When AgCuAl3 [Cm] (+1.6% uniaxial strain along [100]) is calculated with DFT (r2SCAN), the longest distance from Cu to its first shell of neighbours is 2.936 Å and the mean transverse strain is -0.673 %.

When Sc2AlN3 [C2/m] is calculated with DFT (PBEsol), the hole mass (harmonic mean over directions) is 0.394 m_e.

When orthorhombic PtMo₃Te₈ [Pmm2, #25] ((010)-plane biaxial strain: +1.5%) is calculated with rVV10, the density of states within about 0.4 eV of the Fermi level is 0.431 states/eV per atom, the energy relative to the unstrained cell is 3.803 meV/atom and the mean in-plane stress, positive in tension is 1.509 GPa.

We ran PET-OMat-S+D3(BJ) (machine-learned potential) on Cd2PI [R3m] (+0.75% biaxial strain in the (0001) plane) and found that its energy relative to the unstrained cell is 1.045 meV/atom and its mean in-plane stress, positive in tension is 0.687 GPa.

When orthorhombic PdNiSi₂ [Pmn2₁, #31] (same cell size and shape as PdNiGe₂) is calculated with DFT (PBEsol), the density of states within about 0.2 eV of the Fermi level is 0.318 states/eV per atom.

We ran DFT (PBEsol) on RuO2 [P42/mnm] (-2.4% biaxial strain in the (001) plane) and found that its lattice constant a is 4.355 Å, its lattice constant c is 3.146 Å, its density is 7.404 g/cm³, its mean distance to the nearest neighbour is 1.902 Å, its shortest distance from Ru to its first shell of neighbours is 1.902 Å and its longest distance from Ru to its first shell of neighbours is 1.965 Å. As measured, unstrained RuO2 (C4 (rutile) type, P42/mnm) has a = 4.52, c = 3.12 Å. As measured, unstrained RuO2 (tetragonal, P42/mnm) has a density of 6.97 g/cm³ (relative density).

We ran rev-vdW-DF2 on Cd2Bi2Se5 [P-3m1] and found that its density is 7.257 g/cm³, its mean distance to the nearest neighbour is 2.856 Å, its lattice constant a is 4.123 Å, its lattice constant c is 16.12 Å and its mean distance from the Cd site to its 6 nearest neighbours is 2.860 Å.

We ran DFT (PBEsol) on a sheet of Hf₃VSe₈ (remark: doubtful) and found that its work function is 5.25 eV.

When monoclinic Ta₃NiSi₄ [Pm, #6] ((001)-plane biaxial strain: -1.5%) is calculated with PET-OMAD-S (machine-learned potential), the energy relative to the unstrained cell is 6.118 meV/atom and the mean in-plane stress, positive in tension is -4.175 GPa.

We ran PET-MAD-S 1.6 (machine-learned potential) on tetragonal ordered PbS₀.₆Te₀.₄ [I4/mmm, #139] (+1.5% biaxial (110) strain at constant perpendicular cell length) and found that its energy relative to the unstrained cell is 4.985 meV/atom and its mean in-plane stress, positive in tension is 1.692 GPa.

We ran PET-MAD-S 1.6 (machine-learned potential) on tetragonal ordered Sc₀.₂₅Ga₀.₂₅Al₀.₅N [P4̄2m, #111] ((001)-plane biaxial strain: +0.8%) and found that its volume is 11.7 Å³ per atom.

When rhombohedral Rb₂TeCl₃I₃ [R3m, #160] is calculated with PET-OMat-S (machine-learned potential) (remark: without LO-TO splitting), the highest zone-center phonon is 229 cm⁻¹.

We ran DFT (PBE) on tetragonal MnFePtNi [P4mm, #99] ((100)-plane biaxial strain: +3%) and found that its calculated band gap is 0.00 eV.

We ran DFT (LDA) on PbSnS2 [Pmm2] and found that its formation energy is -0.57 eV per atom.

When tetragonal ordered HfGe₀.₅Si₀.₅O₄ [I4̄m2, #119] (same cell size and shape as Hf₂SnSiO₈) is calculated with LAK, the calculated smallest direct gap is 5.173 eV.

We ran PET-MAD-S 1.6 (machine-learned potential) on TlBiSe2 [R-3m] and found that its volume is 30.1 Å³ per atom.

We ran DFT (PBEsol) on monoclinic SrNb₂C₂ [P2/m, #10] ((001)-plane biaxial strain: -3%) and found that its volume is 16.4 Å³ per atom.

We ran MACE-MPA-0 (machine-learned potential) on Co5Pd3 [P-6m2] (+1% uniaxial strain along [0001], other dimensions held) and found that its energy relative to the unstrained cell is 1.164 meV/atom and its uniaxial stress, positive in tension is 2.865 GPa.

We ran SevenNet-l3i5 (machine-learned potential) on CdTiH3F3 [Pmmm] (remark: doubtful: it relaxed to a cell whose proportions differ from the given one's by over 8%) and found that its lowest optical phonon at the zone centre (negative if imaginary) is -916.4 cm⁻¹.

We ran DFT (r2SCAN) on Cs2RbYF6 [Fm-3m] (remark: doubtful) and found that its hole mass (harmonic mean over directions) is 2.112 m_e.

When orthorhombic SrMgF₄ [Cmc2₁, #36] ((001)-plane biaxial strain: -1%) is calculated with DFT (PBE), the volume is 13.8 Å³ per atom. In experiments on unstrained SrMgF4 (P21), the volume is 13.31 Å³/atom (298 K, diffraction).

When LaScO3 [R-3c] is calculated with MS2, the hole mass (harmonic mean over directions) is 0.872 m_e.

We ran WC on trigonal ordered MoS₀.₂₅Se₁.₂₅Te₀.₅ [P3m1, #156] and found that its calculated smallest direct gap is 1.025 eV.

We ran DFT (r2SCAN) on trigonal ordered CdS₀.₅Se₀.₅ [P3m1, #156] and found that its calculated band gap is 1.05 eV.